indium gallium selenide (In3GaSe4) [Pm, No. 6], atomically thin sheet, 2-layer / r2SCAN+D4 (remark: doubtful) / electron affinity (EA) 4.51 eV
rock-salt lead sulfide, (001) slab, 8.9 Å thick film / LDA / VBM depth below vacuum 4.67 eV [experiment: PbS (Fm-3m): ionisation energy = 5 eV (photoemission threshold)]
InGa2Al3As2P4 [P1], neutral In-on-Al antisite (site 3 of 3), 36-atom cell / PBEsol / mean radial displacement of the defect's first coordination shell (positive outward) 0.134 angstrom / maximum atomic displacement in the host lattice 0.141 angstrom
Sn2GeSi [P3m1, No. 156], neutral tin-on-germanium antisite (next to 1 Si and 3 Sn), periodic cell with 32 atoms / RPBE / density of electronic states g(E) within roughly 0.4 eV on either side of the Fermi level 0.135 states/eV per atom
Ti4CN3 [R-3m, No. 166], neutral nitrogen-site vacancy (site 1 of 2), periodic cell with 32 atoms / optB88-vdW / density of electronic states g(E) within roughly 0.4 eV on either side of the Fermi level 0.364 states/eV per atom
intermetallic Ni2AgSn [Fm-3m, No. 225], (110) slab, 4.3 Å thick film / PBEsol / avg. NN distance r_NN 2.579 angstrom / film thickness (nucleus to nucleus) 2.875 angstrom / shortest nearest-neighbor distance 2.576 angstrom
potassium palladium carbide (K2PdC2) [P-3m1, No. 164], (11-20) slab, 10.4 Å thick film / HSE06@PBE / computed smallest valence-to-conduction band gap at the same k-point 2.145 eV [experiment: bulk K2PdC2 (P-3m1): smallest direct gap = 2.55 eV (powder, diffuse reflectance)]
ThCr2Si2-type YIr2Si2, (100) slab, 8.0 Å thick film / PBE / computed energy band gap 0.00 eV [experiment: bulk YIr2Si2 (P4/nmm): band gap = 0 eV (a metal, no gap)]